{"formula": "SnCsI3", "sg": "No. 62", "xc": "r²SCAN+D4", "remark": "it relaxed far from the starting structure", "lattice constant a [Å]": 8.838, "cell length b [Å]": 12.373, "unit cell dimension c [Å]": 8.488, "measured": "a = 10.35, b = 4.763, c = 17.684 Å (300 K, diffraction, on the paper's own axes)"}
{"formula": "Cu2CoSnS4", "sg": "I-42m", "xc": "r2SCAN meta-GGA", "lattice constant a [Å]": 5.382, "unit cell dimension c [Å]": 10.712, "measured": "a = 5.402 Å (tetragonal)"}
{"formula": "stephanite (Ag5SbS4)", "xc": "HSEsol", "lattice constant a [Å]": 7.693, "cell length b [Å]": 12.287, "unit cell dimension c [Å]": 8.662, "measured": "a = 7.833, b = 12.458, c = 8.527 Å (diffraction, on the paper's own axes)"}
{"formula": "Mo10Ag6O33", "sg": "No. 2", "xc": "HSEsol", "remark": "it relaxed far from the starting structure", "lattice constant a [Å]": 7.450, "cell length b [Å]": 8.562, "unit cell dimension c [Å]": 11.297, "unit-cell parameter α [deg]": 77.78, "β angle [deg]": 76.20, "γ [deg]": 72.97}
{"formula": "AgGaTe2", "sg": "I-42d", "xc": "B3LYP", "lattice constant a [Å]": 6.504, "unit cell dimension c [Å]": 12.371, "measured": "a = 6.301, c = 11.96 Å (chalcopyrite, 298 K)"}
{"formula": "Ru2Gd", "sg": "No. 194", "xc": "HSE06 hybrid DFT", "lattice constant a [Å]": 5.233, "unit cell dimension c [Å]": 9.031, "measured": "a = 5.271, c = 8.904 Å (MgZn2 type)"}
{"formula": "CsCl-type AgLa", "xc": "r²SCANh", "lattice constant a [Å]": 3.825, "measured": "a = 3.814 Å (CsCl type, polycrystal, 298 K, X-ray diffraction)"}
{"formula": "dreyerite (VBiO4)", "xc": "MS2", "lattice constant a [Å]": 7.312, "unit cell dimension c [Å]": 6.412, "measured": "a = 7.305, c = 6.463 Å (300 K, synchrotron powder XRD)"}
{"formula": "farringtonite Mg3P2O8", "xc": "PBE+D3", "lattice constant a [Å]": 5.105, "cell length b [Å]": 8.243, "unit cell dimension c [Å]": 8.871, "β angle [deg]": 121.23, "measured": "a = 5.07 Å (Weissenberg photographs, on the paper's own axes)"}
{"formula": "PrAs", "sg": "No. 225", "xc": "rev-vdW-DF2", "lattice constant a [Å]": 6.050, "measured": "a = 6.01 Å (NaCl type, 298 K)"}
{"formula": "B2 CoHf", "sg": "No. 221", "xc": "MS2", "lattice constant a [Å]": 3.144, "measured": "a = 3.165 Å (primitive cubic, powder, mechanically alloyed)"}
{"formula": "orthorhombic FeLaO3", "xc": "DFT (PBE)", "lattice constant a [Å]": 5.655, "cell length b [Å]": 7.886, "unit cell dimension c [Å]": 5.556, "measured": "a = 5.551, b = 7.854, c = 5.545 Å (powder XRD, on the paper's own axes)"}
{"formula": "GaTlTe2", "sg": "No. 140", "xc": "HSEsol", "lattice constant a [Å]": 8.395, "unit cell dimension c [Å]": 6.776, "measured": "a = 8.429 Å"}
{"formula": "Li2In2GeS6", "sg": "Cc", "xc": "AM05", "lattice constant a [Å]": 12.247, "cell length b [Å]": 7.191, "unit cell dimension c [Å]": 12.201, "β angle [deg]": 109.96, "measured": "a = 12.165, b = 7.084, c = 12.131 Å (single crystal, 296 K, single-crystal diffraction, on the paper's own axes)"}
{"formula": "Na2SO3", "sg": "P-3", "xc": "rev-vdW-DF2", "lattice constant a [Å]": 5.482, "unit cell dimension c [Å]": 6.093, "measured": "a = 5.451, c = 6.152 Å (hexagonal)"}
{"formula": "cubic Laves phase Pt2Gd", "xc": "optB86b-vdW", "lattice constant a [Å]": 7.674, "measured": "a = 7.577 Å (C15 Cu2Mg type)"}